Calculated properties

Ga₆PSb₅ (Pmm2) by r²SCAN -> unit-cell edge length a 4.255 Å, b-axis lattice constant 12.80 Å, length of lattice vector c 5.997 Å
clinohedrite (CaH₂ZnSiO₅), Cl_O defect (site 5 of 5), 1 in every 20 substituted by r²SCAN -> unit-cell edge length a 5.209 Å, b-axis lattice constant 16.18 Å, length of lattice vector c 5.445 Å, ⟨d_NN⟩ (dopant site, 2-fold coordination) 2.162 Å, relative change in volume per atom 4.955 %
Ga3BNAs3 (P1) by r²SCAN -> unit-cell edge length a 3.685 Å, b-axis lattice constant 6.298 Å, length of lattice vector c 6.427 Å
WAl₃ (Pmm2) by r²SCAN -> unit-cell edge length a 2.759 Å, b-axis lattice constant 4.577 Å, length of lattice vector c 4.810 Å
SrSnO₃ (Imma), P_O defect (4-fold site), doped with 16.7% phosphorus by r²SCAN -> unit-cell edge length a 6.165 Å, b-axis lattice constant 8.057 Å, length of lattice vector c 6.165 Å, ⟨d_NN⟩ (dopant site, 2-fold coordination) 2.505 Å, relative change in volume per atom 15.31 %
Ba₄AgAuO₆ (Cmcm) by r²SCAN -> unit-cell edge length a 13.25 Å, b-axis lattice constant 5.809 Å, length of lattice vector c 11.43 Å; vs observed: a = 13.275, b = 5.782, c = 11.396 Å (diffraction, on the paper's own axes)
La₃TiBi₅ (P6₃/mcm), Sc_La defect, 1 in every 12 substituted by r²SCAN -> unit-cell edge length a 9.761 Å, length of lattice vector c 6.502 Å, ⟨d_NN⟩ (dopant site, 13-fold coordination) 3.549 Å, relative change in volume per atom -1.144 %
Ti₂InN (P6₃/mmc), Sn_Ti defect, 1 in every 16 substituted by r²SCAN -> unit-cell edge length a 3.077 Å, length of lattice vector c 14.36 Å, ⟨d_NN⟩ (dopant site, 3-fold coordination) 2.592 Å, relative change in volume per atom 2.911 %
YScSi (I4/mmm) by r²SCAN -> unit-cell edge length a 4.224 Å, length of lattice vector c 15.40 Å, calculated density 3.913 g/cc, average distance from each atom to its closest neighbor 2.928 Å, minimum distance between any two atoms 2.886 Å
Hf3TiS2Se6 (P3m1) by r2SCAN+D3(BJ) -> unit-cell edge length a 3.676 Å, length of lattice vector c 24.29 Å
Ti₆CuGa₂ (P6̄2m) by r²SCAN -> unit-cell edge length a 7.292 Å, length of lattice vector c 3.140 Å
SrCu₃O₄ (Pm3̄n) by r²SCAN -> unit-cell edge length a 5.664 Å
MgTa₂S₄ (Pnnm) by r²SCAN -> unit-cell edge length a 5.766 Å, b-axis lattice constant 12.91 Å, length of lattice vector c 3.363 Å, calculated density 6.826 g/cc, average distance from each atom to its closest neighbor 2.478 Å, avg. distance from S to its 4 NNs 2.503 Å
K₃H₂F (Immm), O_F defect, 1 in every 5 substituted by HSE06 -> unit-cell edge length a 3.952 Å, b-axis lattice constant 5.565 Å, length of lattice vector c 11.77 Å, ⟨d_NN⟩ (dopant site, 6-fold coordination) 2.790 Å, relative change in volume per atom 0.896 %
NbS₃-I, Mo_Nb defect (site 1 of 2), 1 in every 8 substituted by r2SCAN+D3(BJ) -> unit-cell edge length a 4.954 Å, b-axis lattice constant 6.726 Å, length of lattice vector c 9.094 Å, ⟨d_NN⟩ (dopant site, 8-fold coordination) 2.507 Å, relative change in volume per atom -1.253 %
ScRhAu2 (P4/mmm), Hf substituting for Sc, 1 in 8 by r²SCAN -> unit-cell edge length a 3.982 Å, length of lattice vector c 4.192 Å, ⟨d_NN⟩ (dopant site, 12-fold coordination) 2.860 Å, relative change in volume per atom 0.446 %